r2SCAN+rVV10 predicts that monoclinic TlNbOBr4 (C2) has a formation enthalpy of -1.42 eV per atom.

DFT-HSE06 predicts that tetragonal LiMgP (P4/nmm) has a magnetic moment of 0.00 μB/atom.

r2SCAN+rVV10 gives monoclinic Hg2ScBr5 (C2/m) a formation enthalpy of -1.21 eV per atom.

DFT-HSE06 predicts that NiMo2O6 (P21212) has a calculated minimum vertical gap between the valence and conduction bands of 1.92 eV and a D_calc of 5.95 g/cc.

a test of r2SCAN's magnetic order (no splitting calculated) gives orthorhombic K2CrO3 (Cmc2_1) an average altermagnetic spin splitting (HSE06) of 0.000 eV.

DFT-r2SCAN gives rhombohedral Sr2AlSbO6 (R-3) a D_calc of 5.94 g/cc and a cohesive energy per atom of 5.46 eV per atom.

r2SCAN+rVV10 gives tetragonal Li2LaAs2 (P4/nmm) a magnetic moment of 0.00 μB/atom.

DFT-r2SCAN predicts that hexagonal LiBaBr3 (P-62c) has a magnetic moment of 0.00 μB/atom.

r2SCAN+U gives tetragonal MnWO4 (manganese tungsten oxide) (I4_1md) a mean atomic volume of 11.7 Å^3/atom. Experiment gives MnWO4 (P2/c) a volume of 11.53 Å³/atom (diffraction).

DFT-r2SCAN predicts that monoclinic TlBiO2 (C2/c) has a magnetic moment of 0.00 μB/atom.

HSE06+D3 predicts that tetragonal TlSn2Br5 (I4/mcm) has a formation enthalpy of -0.87 eV per atom.

DFT-r2SCAN predicts that RbCrO2 (R-3m) has a calculated bandgap of 2.45 eV.

r2SCAN+U predicts that Mg7Fe3O10 (C2/m) has a mean atomic volume of 9.9 Å^3/atom.

DFT-r2SCAN predicts that KBaTaS4 (I-4) has a mean atomic volume of 31.0 Å^3/atom.

LDA against the same mixture gives orthorhombic Cs2CuVS4 (Fddd) (compare: mixture) a formation energy with respect to competing phases (LDA) of -24 meV atom⁻¹.

DFT-r2SCAN predicts that orthorhombic Mo2Mn2FeB2 (Pmmn) has a D_calc of 7.78 g/cc, a cohesive energy per atom of 5.25 eV per atom and a density of states at the Fermi level of 0.49 per eV per atom.

DFT-r2SCAN predicts that tetragonal ErS2 (P4/nmm) (remark: 4f moments left out) has a magnetic moment of 0.00 μB/atom.

DFT-r2SCAN gives monoclinic Cs2VO2(AsO4) (P2_1/m) a mean atomic volume of 19.4 Å^3/atom.

r2SCAN+rVV10 predicts that tetragonal Li2CdZnSb2 (I-42d) has a D_calc of 5.32 g/cc, an energy above the convex hull of competing phases of 8 meV atom⁻¹ and a cohesive energy per atom of 2.41 eV per atom.

r2SCAN+U+rVV10 predicts that orthorhombic Fe2O3 (iron sesquioxide) (Cmc2_1) has a magnetic moment of 0.00 μB/atom. As measured, Fe2O3 (γ (maghemite)) has a saturation moment per atom of 0.478 μB (0 K).

DFT-r2SCAN predicts that trigonal YbBe2N2 (P-3m1) has a modulus of elasticity in shear of 151 GPa and a modulus of elasticity of 353 GPa.

r2SCAN+rVV10 gives cubic Li3NbS4 (P-43m) a formation enthalpy of -1.26 eV per atom.

DFT-r2SCAN gives monoclinic LuHfTaO6 (Pc) a D_calc of 9.94 g/cc, an energy above the convex hull of competing phases of 32 meV atom⁻¹ and a cohesive energy per atom of 7.55 eV per atom.

r2SCAN+U predicts that orthorhombic Fr5Co2O7 (Cmm2) (remark: the magnetic order is undecided) has a magnetic moment of 0.00 μB/atom.

optB86b-vdW predicts that tetragonal Ag2NO3 (I-42m) has a D_calc of 5.06 g/cc and an energy above the convex hull of competing phases of 134 meV atom⁻¹.

DFT-HSE06 predicts that orthorhombic K2BC3N3 (Fdd2) has a calculated bandgap of 3.44 eV.

DFT-HSE06 gives NaLiAgSb (F-43m) a formation enthalpy of -0.46 eV per atom.

DFT-r2SCAN predicts that KCo2S3 (Cmcm) has a D_calc of 3.16 g/cc, a cohesive energy per atom of 3.89 eV per atom and a density of states at the Fermi level of 0.191 per eV per atom.

r2SCAN+U gives MnGa4O8 (C2/m) a mean atomic volume of 10.9 Å^3/atom.

r2SCAN+U predicts that orthorhombic Co2AsO6 (Pnn2) (element: Li) has a V_avg for Li intercalation of 3.98 V and a theoretical specific capacity for lithium insertion of 91 mAh/g.

DFT-PBE gives tetragonal Li3I2Br (P4_2/mmc) a calculated bandgap of 3.81 eV.

a study of an altermagnet's splitting in HSE06 (with r2SCAN's k-mesh correction) predicts that tetragonal Mn2TlAsTe (I4mm) has an average altermagnetic spin splitting (HSE06) of 0.227 eV.